| Crystal | Symmetry | System | Method | Volume [Å³ per atom] | lab value |
|---|---|---|---|---|---|
| ordered AlAs0.4Sb0.6 | I-4m2 | -2% (001) biaxial strain | MS0 | 26.4 | - |
| AgPd2Mg | Fm-3m | - | r2SCAN | 15.8 | - |
| WTa | Cmmm | - | LDA | 16.1 | - |
| chalcopyrite copper indium telluride | - | - | PBEsol | 29.6 | volume 29.33 Å³/atom (diffraction) |
| Cd2OSe | Pnma | - | PBE0-1/3 | 20.2 | - |
| Ga2Ag2LaSr | P-3m1 | - | r2SCAN | 25.3 | - |
| TiSr2GeO6 | Fm-3m | - | OFR2 | 11.4 | - |
| SnLiTi2 | Cmmm | - | r2SCAN | 17.4 | - |
| Co2IrNb | P4/mmm | -0.8% (110) biaxial strain | PET-OMat-S (machine-learned potential) | 13.1 | - |
| SrAl2O4 (strontium aluminate) | P21 | - | r²SCAN+D3(BJ) | 13.5 | volume 13.71 Å³/atom (diffraction) |
| Bi3Sr4Rb3KAs | I4mm | - | HSE06 | 45.8 | - |
| GaCu2Ti | Fm-3m | - | PBEsol | 13.1 | - |
| GaZn2La3 | P4/mmm | +0.75% (100) biaxial strain | PBEsol | 25.4 | - |
| Ga4Sc3HfSb4 | I4mm | - | PBEsol | 21.2 | - |
| Pb2SnZnSe4 | Pm | - | r2SCAN | 31.4 | - |
| LuHBr | R-3m | - | r²SCAN+D3(BJ) | 18.6 | - |
| Hf2OSe | P63/mmc | - | r2SCAN | 15.3 | - |
| PdCoZr4 | P4/mmm | - | PBEsol | 18.5 | - |
| Lu2Li2STe3 | C2 | - | r2SCAN | 32.6 | - |
| Mg2Si2P2SbAs | P1 | - | r2SCAN | 23.5 | - |
| HgWO4 (mercury tungstate) | I41/a | - | vdW-DF-cx | 12.9 | HgWO4 (C2/c): volume 13.47 Å³/atom (295 K, diffraction) |
| Cd2ZnSe3 | P3m1 | uniaxial strain ε = -3% along [0001] | PET-OMAD-S (machine-learned potential) | 25.9 | - |
| W2VCN2 | Amm2 | - | r2SCAN | 9.8 | - |
| Ga4SrO7 | C2/c | uniaxial strain ε = +1.5% along [010] | r²SCAN+D3(BJ)-ATM | 14.2 | unstrained Ga4SrO7 (C2/c): volume 14.11 Å³/atom (diffraction) |